First-principles data

Compound, Space group, System, Functional, Remark, Result, lab value
AlTi2N, P63/mmc, -, revTPSS, -, mean atomic volume 13 A^3/atom, -
CsCl-type TlBr, Pm-3m, -, BLYP, -, longitudinal sound velocity 1.80 km/s; transverse acoustic velocity 0.786 km/s; Debye temperature 70.8 K, "longitudinal speed of sound 2.139 km/s (CsCl type, single crystal, 300 K, Hill average of single-crystal constants, ultrasonic pulse), transverse speed of sound 1.096 km/s (CsCl type, single crystal, 298 K, Hill average of single-crystal constants, ultrasonic pulse), Debye temperature 114 K (from elastic constants)"
Nb2CAs MAX phase, P63/mmc, -, PBEsol, -, lattice constant a 3.298 Å; c-axis lattice parameter 11.911 Å, "a = 3.31, c = 11.9 Å (MAX phase)"
RbC8, Fddd, -, PBEsol, -, formation enthalpy -0.1 eV/atom, formation enthalpy -48.5 kJ/mol (from graphite and excess metal)
SrMn2As2, P-3m1, -, PBE+U, -, Mn spin moment 4.40 Bohr magnetons, "ordered moment 3.6 μB (trigonal CaAl2Si2-type, for Mn, neutron diffraction)"
δ-AlO2H, Pmn21, -, optB86b-vdW, -, stiffness matrix element C33 350 GPa; stiffness matrix element C44 170 GPa; stiffness matrix element C66 126 GPa, -
ZrSiO4, I41/amd, -, MS2, -, isotropic shear modulus 103 GPa; Young's modulus of a randomly oriented polycrystal 268 GPa; aggregate Poisson's ratio 0.299; stiffness matrix element C11 406 GPa; stiffness matrix element C12 64.5 GPa; stiffness matrix element C13 154 GPa, "shear modulus 98.5 GPa (zircon, 293 K, resonant ultrasound spectroscopy), Young's modulus 206 GPa (zircon), Poisson's ratio 0.25 (zircon, 298 K), C11 423.7 GPa (zircon, single crystal, nonmetamict), C12 70.3 GPa (zircon, single crystal, set iii of three), C13 160 GPa (zircon, 293 K, resonant ultrasound spectroscopy)"
cadmium thiogallate (Ga2CdS4), -, -, HSE06, -, calculated bandgap 3.3 eV, "band gap 3.44 eV (single crystal, photoelectric measurements)"
FeTmO3, Pnma, -, PBE+U, 4f levels left out, calculated bandgap 2.1 eV, -
AlTi3C2, P63/mmc, -, r2SCAN+D3, -, stiffness matrix element C33 331 GPa; stiffness matrix element C44 136 GPa; stiffness matrix element C66 154 GPa, -
Ti5Si3, P63/mcm, -, optB88-vdW, -, formation enthalpy -0.7 eV/atom, formation enthalpy -139 kcal/mol (298 K)
UAs2, P4/nmm, -, PBEsol, -, U spin moment 1.28 Bohr magnetons, "ordered moment 1.61 μB (for U, give or take 0.11, by neutron diffraction)"
mullite-type Mn2BiO5, -, -, optB86b-vdW, -, formation enthalpy -1.8 eV/atom, -
rock-salt RbF, Fm-3m, -, "PET-MAD, Reuss's bound at 300 K, on a structure that the potential relaxed and DFT didn't", -, bulk modulus 24 GPa, "bulk modulus 27.33 GPa (rock salt, single crystal, from stiffness constants)"
BiTaO4, Pnna, on the r2SCAN structure, "r2SCAN with independent particles and HSE06's gap, at long wavelengths", -, refractive index n 2.23; optical birefringence 0.0316, -
antifluorite Rb2O, -, -, PBE0, -, lattice constant a 6.766 Å, a = 6.75 Å (cF12)
Cu, Fm-3m, -, optB86b-vdW, -, isotropic shear modulus 53.8 GPa; Young's modulus of a randomly oriented polycrystal 144 GPa; aggregate Poisson's ratio 0.341; stiffness matrix element C11 188 GPa; stiffness matrix element C12 132 GPa; stiffness matrix element C13 132 GPa, "shear modulus 45 GPa (291 K), Young's modulus 123 GPa (approximate), Poisson's ratio 0.36 (298 K), C11 168.4 GPa (fcc), C12 121.4 GPa (A1, single crystal, 298 K, adiabatic)"
Al2Mg3Si3O12, Ia-3d, geometry: r2SCAN, B3LYP, -, calculated bandgap 7.5 eV, "band gap 8.7 eV (pyrope, 300 K, normal-incidence specular reflectance)"
Ga3Co, P42/mnm, -, r2SCAN+D4, -, formation enthalpy -0.2 eV/atom, "formation enthalpy -118 kJ/mol, or -0.305 eV per atom (give or take 0.023, by high-temperature direct synthesis calorimetry)"
NaCl-type RbBr, -, -, r2SCANh, -, calculated minimum vertical gap between the valence and conduction bands 5.52 eV, "band gap 7.2 eV (rock salt, mostly low-temperature values)"
B20 RuGe, P213, -, r2SCAN0, -, calculated bandgap 1.4 eV, "band gap 0.15 eV (B20 cubic, ceramic, electrical resistivity)"
SnZr2C MAX phase, -, -, HSEsol, -, lattice constant a 3.325 Å; c-axis lattice parameter 14.610 Å, "a = 3.36, c = 14.6 Å"
Ta2MgBa3O9, P-3m1, -, PBE0, -, calculated bandgap 5.7 eV, -
cubic Mg2Ge, -, geometry: r2SCAN, RPA, -, formation enthalpy -0.4 eV/atom, "formation enthalpy -115 kJ/mol, or -0.399 eV/atom (CaF2 type (C1), 298 K)"
hawleyite (CdS), -, -, B3LYP, -, mean atomic volume 27 A^3/atom, volume 24.81 Å³/atom (diffraction)
Th2S3, Pnma, -, PBEsol, -, formation enthalpy -2.0 eV/atom, formation enthalpy -1082.7 kJ/mol (298 K)
1T-NiTe2, P-3m1, -, r2SCAN+rVV10, -, mean atomic volume 23 A^3/atom, volume 22.94 Å³/atom (diffraction)
α-IrNa2O3, -, -, optB86b-vdW, -, formation enthalpy -1.3 eV/atom, -
chalcopyrite MgSiP2, I-42d, -, HSE06, -, mean atomic volume 21 A^3/atom, volume 20.65 Å³/atom (diffraction)
zircon-type VHoO4, -, -, PBE0, -, stiffness matrix element C33 336 GPa; stiffness matrix element C44 51.3 GPa; stiffness matrix element C66 20.3 GPa, "C33 310.5 GPa, C44 48.5 GPa, C66 16.1 GPa"
scheelite WSrO4, I41/a, -, BLYP, -, static k value 10, "static permittivity 8.1 (scheelite, ceramic, microwave frequency)"
sillenite-type TiBi12O20, -, geometry: r2SCAN, HSE06 with spin-orbit coupling, -, calculated bandgap 3.2 eV, "band gap 3.1 eV (sillenite, single crystal)"